Calculated properties

DFT (r2SCAN) run on Hf₃SrRa₂O₉ (#69) finished: calculated direct gap Eg^dir = 4.25 eV
hybrid DFT (HSE06) run on UMgSr₂O₆ (#14) finished: calculated direct gap Eg^dir = 4.04 eV
hybrid DFT (HSE06) run on BaRb₄As₂Se (#140) finished: calculated direct gap Eg^dir = 1.52 eV
hybrid DFT (HSE06) run on GeAsSe (#52) finished: calculated direct gap Eg^dir = 2.38 eV
hybrid DFT (HSE06) run on Li2(OH)Cl (P4mm) finished: calculated direct gap Eg^dir = 6.97 eV
hybrid DFT (HSE06) run on TlIBr2 (R-3m) finished: calculated direct gap Eg^dir = 2.54 eV
hybrid DFT (HSE06) run on TcTlO₄ (#62) finished: calculated direct gap Eg^dir = 3.44 eV, calculated band-gap energy (incl. SOC) = 3.27 eV
hybrid DFT (HSE06) run on PdPtCl6 (P-1) finished: calculated direct gap Eg^dir = 1.27 eV
hybrid DFT (HSE06) run on FeSiSe (#31) finished: calculated direct gap Eg^dir = 1.52 eV
hybrid DFT (HSE06) run on Cs2CrSnCl6 (I4/mmm) finished: calculated direct gap Eg^dir = 1.64 eV
hybrid DFT (HSE06) run on BaHI (P4/nmm) finished: calculated direct gap Eg^dir = 3.67 eV
hybrid DFT (HSE06) run on ZnAsSe₃ (#148) finished: calculated direct gap Eg^dir = 1.82 eV
hybrid DFT (HSE06) run on YRb₃F₆ (#225) finished: calculated direct gap Eg^dir = 7.93 eV
hybrid DFT (HSE06) run on BiBaO₂I (#63) finished: calculated direct gap Eg^dir = 4.22 eV
hybrid DFT (HSE06) run on LiMgN (R-3m) finished: calculated direct gap Eg^dir = 2.73 eV; vs observed: LiMgN (alloy, Fm-3m): band gap = 3.2 eV (photoacoustic spectroscopy)
hybrid DFT (HSE06) run on AlGaCu₂Se₂S₂ (#5) finished: calculated direct gap Eg^dir = 2.18 eV
hybrid DFT (HSE06) run on NaS₂O₃ (#5) finished: calculated direct gap Eg^dir = 4.50 eV
hybrid DFT (HSE06) run on AuNa₃O (#221) finished: calculated direct gap Eg^dir = 1.81 eV
hybrid DFT (HSE06) run on Ag₃AsS₃ (#161) finished: calculated direct gap Eg^dir = 2.42 eV; vs observed: smallest direct gap = 2.17 eV (optical absorption)
PBE0 run on Th2Si(P2O7)3 (P21/m) finished: calculated direct gap Eg^dir = 7.96 eV, calculated density = 3.61 g/cm3
hybrid DFT (HSE06) run on Cd₄KP₃ (#166) finished: calculated direct gap Eg^dir = 0.61 eV, calculated density = 4.88 g/cm3, energy relative to competing phases = -36 meV/atom
hybrid DFT (HSE06) run on CaNa₂B₂O₅ (#5) finished: calculated direct gap Eg^dir = 4.60 eV
hybrid DFT (HSE06) run on GaInO₃ (#73) finished: calculated direct gap Eg^dir = 3.13 eV; vs observed: GaInO3 (β-Ga2O3 type, C2/m): band gap = 3.3 eV (approximate)
r2SCAN+rVV10 run on In3I2Cl (Cmcm) finished: calculated direct gap Eg^dir = 0.78 eV